Q: What does r²SCAN give for CuPt-ordered In<sub>0.5</sub>Ga<sub>0.5</sub>Sb ((0001) plane strained biaxially by +1.5%)?
A: The ΔE vs. the undeformed cell is 4.229 meV per atom and the average in-plane normal stress (+ tensile, − compressive) is 1.392 GPa.

Task: estimate the PBEsol result for TiNbSi<sub>2</sub> in Pmm2, orthorhombic.
Answer: atomic volume 14.8 Å3/atom

Q: What does r²SCAN give for LuPdIn in P-62m (-1% biaxial strain in the (0001) plane)?
A: The calculated band-gap energy is 0.00 eV.

Q: What does rVV10 give for CdB2ZrO6 in R-3 (+2% biaxial strain in the (0001) plane)?
A: The m<sub>e</sub>* is 0.63 m₀.

Q: What does LDA give for ordered Ta<sub>0.5</sub>Nb<sub>0.5</sub>Ru<sub>3</sub> in P4/mmm, tetragonal ((001) plane strained biaxially by +0.8%)?
A: The strain perpendicular to the (001) plane is -0.923 %.

Task: estimate the SevenNet-0 (machine-learned potential) result for Zr<sub>4</sub>GaAlC<sub>2</sub> in P-6m2, hexagonal.
Answer: lowest zone-centre optic mode frequency (negative when imaginary) 48.84 cm-1

Q: What does MEAM (force field) give for Mn<sub>2</sub>Fe<sub>3</sub>Ni<sub>5</sub> in P2/m, monoclinic (+3% equibiaxial strain in (001), other strain components zero) (remark: doubtful: it relaxed to a cell whose proportions differ from the given one's by over 8%)?
A: The ΔE vs. the undeformed cell is 22.73 meV per atom and the average in-plane normal stress (+ tensile, − compressive) is 9.693 GPa.

Task: estimate the PBEsol result for RuWCN in P-6m2, hexagonal (P = 9 GPa).
Answer: cell parameter a 2.848 Å, cell length c 11.13 Å, crystal density 13.21 g cm⁻³, mean nearest-neighbor separation 2.127 Å, minimum first-shell distance around W 2.106 Å and first-shell W bond distance (max.) 2.163 Å

Q: What does PET-OMat-S (machine-learned potential) give for Zn<sub>6</sub>GaBi in R-3m, rhombohedral?
A: The atomic volume is 18.9 Å3/atom.

Q: What does PBEsol give for W<sub>2</sub>Ta<sub>2</sub>Si<sub>3</sub>Ge in Pmm2, orthorhombic?
A: The atomic volume is 15.3 Å3/atom.

Q: What does RPBE give for MgSiNSb in P3m1, trigonal (uniaxially strained by +2% along [0001], zero transverse strain)?
A: The ΔE vs. the undeformed cell is 2.136 meV per atom and the axial stress under uniaxial loading (tensile positive) is 1.597 GPa.

Q: What does EAM (force field) give for WMo<sub>2</sub> in P-3m1, trigonal ((0001) plane strained biaxially by +3.6%)?
A: The atomic volume is 16.5 Å3/atom.

Q: What does GW (G₀W₀@PBE) give for Ba<sub>2</sub>TiSnO<sub>6</sub> in Fm-3m, cubic (P = 6 GPa)?
A: The calculated band-gap energy is 4.90 eV.

Q: What does GLLB-SC give for ordered Sn<sub>0.125</sub>Ge<sub>0.875</sub>Se in Cm, monoclinic ((001) plane strained biaxially by +0.8%)?
A: The calculated band-gap energy is 1.68 eV.

Q: What does PBE+U give for Rb<sub>2</sub>Gd<sub>2</sub>Ti<sub>3</sub>O<sub>10</sub> in I4/mmm, tetragonal?
A: The E<sub>f</sub> is -3.33 eV atom⁻¹.

Task: estimate the PET-OMat-S (machine-learned potential) result for RuCoSi<sub>2</sub> in P4/mmm, tetragonal.
Answer: E<sub>f</sub> -0.50 eV atom⁻¹

Task: estimate the PBE result for Ti<sub>3</sub>Co<sub>3</sub>Ge<sub>2</sub>Si in P-62m, hexagonal (remark: doubtful: the average over energy may be far from the value at the Fermi level itself, and can even change the other way).
Answer: DOS within ~0.2 eV of E<sub>F</sub> 0.842 states/eV per atom

Task: estimate the PBE result for ZnTiO3 in Pm-3m (at 3 GPa).
Answer: atomic volume 11.2 Å3/atom

Q: What does PET-OMAD-S (machine-learned potential) give for In2PAs in Pmm2 (+4.5% biaxial strain in the (001) plane)?
A: The atomic volume is 27.6 Å3/atom.

Q: What does r²SCAN give for Ba2SnPbO6 in P4/mmm (remark: doubtful)?
A: The DOS within ~0.2 eV of E<sub>F</sub> is 0.021 states/eV per atom.

Task: estimate the PBE result for SrRuO3 in I4/mcm (+2% biaxial strain in the (001) plane, other dimensions held).
Answer: DOS within ~0.2 eV of E<sub>F</sub> 0.447 states/eV per atom, electron spin polarization in an energy window around E<sub>F</sub> -39.76 %, maximum local spin moment 1.357 μB, ΔE vs. the undeformed cell 10.29 meV per atom and average in-plane normal stress (+ tensile, − compressive) 6.626 GPa
When SrRuO3 (Pnma) is measured, the ordered moment is 1.4 μB (for Ru, at a low temperature, by neutron diffraction, on a powder).

Q: What does PBE give for ordered In<sub>1.5</sub>Al<sub>0.5</sub>O<sub>3</sub> in Cm, monoclinic?
A: The avg. 1NN shell distance (In site) is 2.139 Å.

Task: estimate the SevenNet-0 (machine-learned potential) result for Na<sub>2</sub>FeO<sub>3</sub> in Cmc2<sub>1</sub>, orthorhombic.
Answer: atomic volume 14.7 Å3/atom

Q: What does PBE+rVV10L give for Ge<sub>2</sub>N<sub>2</sub>O in Cmc2<sub>1</sub>, orthorhombic?
A: The E<sub>f</sub> is -0.60 eV atom⁻¹.

Task: estimate the PBEsol result for Pb<sub>2</sub>TiSnO<sub>6</sub> in Pmm2, orthorhombic (+1.5% equibiaxial strain in (001), other strain components zero).
Answer: calculated lowest direct band-gap energy E<sub>dir</sub> 1.952 eV

Task: estimate the PBE+D3(BJ) result for Pt<sub>3</sub>SSe<sub>5</sub> in P3m1, trigonal ((0001) plane strained biaxially by +1%).
Answer: strain perpendicular to the (0001) plane -1.403 %

Task: estimate the LDA result for Ba<sub>2</sub>OsAlO<sub>6</sub> in Fm-3m, cubic (remark: not the ground state; doubtful: it includes the strain energy of another functional's geometry).
Answer: E<sub>f</sub> -2.64 eV atom⁻¹

Task: estimate the r²SCAN result for ordered Mg<sub>0.375</sub>Zn<sub>0.625</sub>O in P3m1, trigonal (P3m1 configuration, 38% heteroatomic pairs) (remark: doubtful: it includes the strain energy of another functional's geometry).
Answer: E<sub>f</sub> -2.14 eV atom⁻¹

Q: What does r²SCAN give for LaRh3Ga2 in P6/mmm (+2% biaxial strain in the (0001) plane) (remark: doubtful: the k-mesh, or the interpolation on it, may be too coarse)?
A: The DOS within ~0.2 eV of E<sub>F</sub> is 0.526 states/eV per atom.

Q: What does PBE give for CaZrCSe in P3m1, trigonal?
A: The lowest zone-centre optic mode frequency (negative when imaginary) is 103.1 cm-1.

Task: estimate the vdW-DF2 result for ordered In<sub>0.5</sub>Sc<sub>0.5</sub>N in P3m1, trigonal.
Answer: directionally averaged hole effective mass (harmonic mean) 0.444 m₀

Q: What does PBEsol give for KTiPBr2 in P-6m2?
A: The E<sub>f</sub> is -1.09 eV atom⁻¹.